First-principles data

Cd2AuZn3 (R-3m), -1% biaxial strain in the (0001) plane / PBEsol / average volume per atom 16.6 Å³ per atom
GaIn4As5 (I-4) / HISS / calculated bandgap energy 0.96 eV; vs experiment: In0.8Ga0.2As (alloy, zinc blende, F-43m): band gap = 0.55 eV (film, 77 K, photoluminescence)